At the HSE level, an atomically thin sheet of ordered In0.5Ga0.5Te shows a calculated band gap E_g of 1.9 eV. According to GGA-PBE, Li2BaGa2 (I4/mmm) has a calculated band gap E_g of 0.0 eV. According to HSE03, GaBP2 (No. 115) has a calculated band gap E_g of 0.8 eV. According to GGA-PBEsol, Li2I3 (R-3c) (at 2 GPa) has a calculated band gap E_g of 0.0 eV. At the HSE06@PBE level, WMoSe3Te (No. 156) (uniaxial strain ε = -1.5% along [1-100]) shows a calculated band gap E_g of 1.0 eV. According to TPSS, HfTi3N4 (Cmmm) (+2% biaxial strain in the (100) plane) has a calculated band gap E_g of 0.0 eV. In experiments on CuI (F-43m) at ambient pressure, the band gap is 3.1 eV (approximate value). At the HSE level, marshite (cuprous iodide) (4 GPa) shows a calculated band gap E_g of 2.9 eV. As measured, unstrained Cu2ZnSnSe4 (kesterite, I-4) has a band gap of 1.05 eV (300 K, direct). At the GGA-PBE level, stannite-type CZTSe (uniaxial strain ε = +1.6% along [100]) shows a calculated band gap E_g of 0.0 eV. When NaI (Fm-3m) is measured, the band gap is 5.8 eV. At the HSE level, rock salt sodium iodide shows a calculated band gap E_g of 4.6 eV. Experiment gives SnS2 (P63mc) a band gap of 2.22 eV (4-layer polytype, optical absorption). According to HSE06@PBE, 4H-tin(IV) sulfide (No. 186) has a calculated band gap E_g of 1.9 eV. As measured, unstrained GaN (P63mc) has a band gap of 3.4 eV (bulk). According to TASK, NaCl-type gallium(III) nitride (biaxially strained by -1.5% in the (001) plane) has a calculated band gap E_g of 1.4 eV. According to GGA-PBEsol, Pt2CuHg (No. 225) has a calculated band gap E_g of 0.0 eV. According to LDA (VWN), TiMo7 (P2/m) has a calculated band gap E_g of 0.0 eV. At the PW91 level, ZnPbSeTe (P3m1) (on the lattice of ZnHgSeTe) shows a calculated band gap E_g of 0.0 eV. At the rev-vdW-DF2 level, MgGe2TiTe5 (P3m1) shows a calculated band gap E_g of 0.0 eV. According to PBE0@PBE, InGaAlP3 (Cm) (+0.5% uniaxial strain along [010]) has a calculated band gap E_g of 2.9 eV. At the GLLB-SC level, PbBaZr2O6 (P4/mmm) shows a calculated band gap E_g of 6.0 eV. In the lab, HfSiO4 (amorphous) at ambient pressure shows a band gap of 6.0 eV. At the HSE06@PBE level, HfSiO4 (hafnium orthosilicate) (No. 164) (1 GPa) shows a calculated band gap E_g of 5.4 eV. When In0.5Ga0.5N (alloy, wurtzite, P63mc) is measured, the band gap is 1.75 eV (film, 295 K, optical absorption). According to GW (G₀W₀@PBE), ordered In0.5Ga0.5N (No. 156) (biaxially strained by +0.75% in the (0001) plane) has a calculated band gap E_g of 1.1 eV. At the LDA level, Mo2S2SeTe (No. 156) (uniaxial strain ε = -2% along [11-20]) shows a calculated band gap E_g of 0.3 eV. According to LDA, MnCo3 (No. 47) (remark: doubtful) has a calculated band gap E_g of 0.0 eV. At the HSE level, InGa3Al2P2As4 (No. 1) shows a calculated band gap E_g of 1.9 eV. According to r²SCAN, Mg2CdWO6 (No. 44) has a calculated band gap E_g of 2.2 eV. At the HSEsol level, Mn2NCl (R-3m) (remark: not the ground state) shows a calculated band gap E_g of 0.0 eV. Experimentally, unstrained PtMn (P4/mmm) has a band gap of 0 eV (metallic, no gap). At the GGA-PBEsol level, L10 PtMn (biaxially strained by +1% in the (110) plane) (remark: not the ground state) shows a calculated band gap E_g of 0.0 eV. According to GW (G₀W₀@PBE), W2S3Se (P3m1) (-0.5% biaxial strain in the (0001) plane) (remark: doubtful) has a calculated band gap E_g of 1.3 eV. At the optB88-vdW level, PtNiAl2 (No. 123) ([010]–[001] shear strain: +1.12%) shows a calculated band gap E_g of 0.0 eV. At the WC level, Hf2VRu (No. 123) shows a calculated band gap E_g of 0.0 eV. Measurements on MoSe1.5Te0.5 (alloy, P63/mmc) find an optical gap of 1.42 eV (1 layer, photoluminescence peak). According to LDA, ordered MoSe1.5Te0.5 (No. 156) (uniaxial strain ε = +0.5% along [11-20]) has a calculated band gap E_g of 0.5 eV. At the PBEsol0 level, Sc2YAlN4 (No. 123) (with the lattice vectors of Sc2InAlN4) shows a calculated band gap E_g of 1.7 eV. According to AM05, ordered Sr0.5Ca0.5Pt5 (No. 191) has a calculated band gap E_g of 0.0 eV. According to PBE+D3(BJ), GaB5N4As2 (No. 38) (with the lattice vectors of GaB5N4P2) has a calculated band gap E_g of 0.0 eV.